Simulation summary

HSE06 gives the (110) surface of zinc-blende SiGe (space group F-43m) (11.9 Å film, hydrogen-capped) an ionization energy of 4.92 eV.
optB86b-vdW gives an ultrathin sheet of BiSbSe2Te an ionization energy of 5.81 eV.
PBEsol gives an ultrathin sheet of MoWSe3S (remark: doubtful) an ionization energy of 5.22 eV.
LDA predicts that an ultrathin sheet of paraguanajuatite (bismuth selenide) (number of layers: 2) has an ionization energy of 5.91 eV.
In the lab, AlN (P63mc) shows an ionisation energy of 9.5 eV (air-exposed epitaxial film, unchanged after sputter and anneal, synchrotron ARUPS). WC predicts that the (110) surface of aluminum nitride (space group F-43m) (10.9 Å thick film) has an ionization energy of 5.63 eV.
r2SCAN gives an ultrathin sheet of tungsten diselenide an ionization energy of 5.33 eV.
PBE gives the (110) surface of zircon-type lutetium orthovanadate (space group I41/amd) (10.0 Å thick film) an ionization energy of 7.60 eV.
r2SCAN predicts that the (010) surface of Cd5HgSe3Te3 (space group Cm) (6.7 Å film) has an ionization energy of 5.53 eV.
r2SCAN+rVV10 predicts that an ultrathin sheet of PtSnSe4 (space group P2/c) (number of layers: 2) has an ionization energy of 5.97 eV.
PW91 predicts that the (001) surface of HZO (space group P21) (10.5 Å thick film) has an ionization energy of 3.83 eV.
LAK gives the (10-11) surface of Cd2BaP2 (space group P-3m1) (10.3 Å thick film) an ionization energy of 3.86 eV.
PBEsol gives the (001) surface of cubic zirconium oxysulfide (11.4 Å thick film) an ionization energy of 4.76 eV.
PBE gives the (11-20) surface of Al4BiAs2Sb (space group R3m) (10.7 Å film) an ionization energy of 4.69 eV.
LDA predicts that a sheet of MoSeTe (space group P3m1) (4 layers) (remark: doubtful) has an ionization energy of 5.57 eV.
rev-vdW-DF2 predicts that an ultrathin sheet of AlB5N6 (space group Cm) (number of layers: 1) (remark: doubtful) has an ionization energy of 5.76 eV.
r2SCAN predicts that the (001) surface of thorium germanate (space group I41/a) (8.6 Å thick film) has an ionization energy of 7.03 eV.
As measured, MgO (Fm-3m) has an ionisation energy of 6.7 eV (MIES). MS2 gives the (110) surface of B3 magnesium oxide (21.2 Å thick film) an ionization energy of 5.58 eV.
r2SCAN gives neutral antisite S on the W sublattice (SW) in a sheet of WMoS4 (36 atoms/cell) an ionization energy of 5.61 eV.
Experiment gives Li3Bi (Fm-3m) an ionisation energy of 3.6 eV (photoemissive threshold). HSE06 gives the (10-11) surface of Li3Bi (space group P63/mmc) (11.2 Å film) an ionization energy of 3.64 eV.
PBE gives the (100) surface of SnCd2F6 (space group I4/mmm) (7.9 Å film) an ionization energy of 5.62 eV.
PBE gives the (11-20) surface of AlGaAsSb (space group P3m1) (6.3 Å thick film) an ionization energy of 5.05 eV.
PBEsol+D3(BJ) predicts that the (11-20) surface of MgZn3O4 (space group P3m1) (8.1 Å film) has an ionization energy of 5.94 eV.
In experiments on the (110) surface of TiO2 (P42/mnm), the ionisation energy is 8.2 eV ((110) face). PBE gives the (110) surface of rutile TiO2 (space group P42/mnm) (9.7 Å film) an ionization energy of 7.38 eV.
r2SCAN gives the (100) surface of In4GaSb5 (space group I-4m2) (4.6 Å film) an ionization energy of 4.97 eV.
PBEsol predicts that the (001) surface of t-lanthanum niobate (11.5 Å thick film) has an ionization energy of 6.89 eV.
PW91 predicts that the (110) surface of Li2O (space group Fm-3m) (8.2 Å film) has an ionization energy of 4.85 eV.
In experiments on WS2 (R3m), the ionisation energy is 5.74 eV (film, 1 layer). r2SCAN predicts that a sheet of 3R-WS2 (space group R3m) (2 layers) (remark: doubtful) has an ionization energy of 5.38 eV.
PBEsol predicts that an ultrathin sheet of MoWSO3 (remark: doubtful) has an ionization energy of 5.18 eV.
Measurements on AlAs (F-43m) find an ionisation energy of 6 eV. PBEsol predicts that the (10-10) surface of wurtzite aluminum arsenide (10.4 Å thick film) has an ionization energy of 5.38 eV.
r2SCAN gives the (100) surface of monoclinic ZrO2 (space group P21/c) (5.1 Å film) an ionization energy of 7.64 eV.
r2SCAN predicts that a neutral S monovacancy (VS) (next to 2 Nb and 1 Re) in a sheet of ReMoNbS6 (27 atoms/cell) (remark: doubtful) has an ionization energy of 5.78 eV.
optB88-vdW predicts that an ultrathin sheet of GeSb2Se2Te2 (space group R3m) (number of layers: 1) (remark: doubtful) has an ionization energy of 5.15 eV.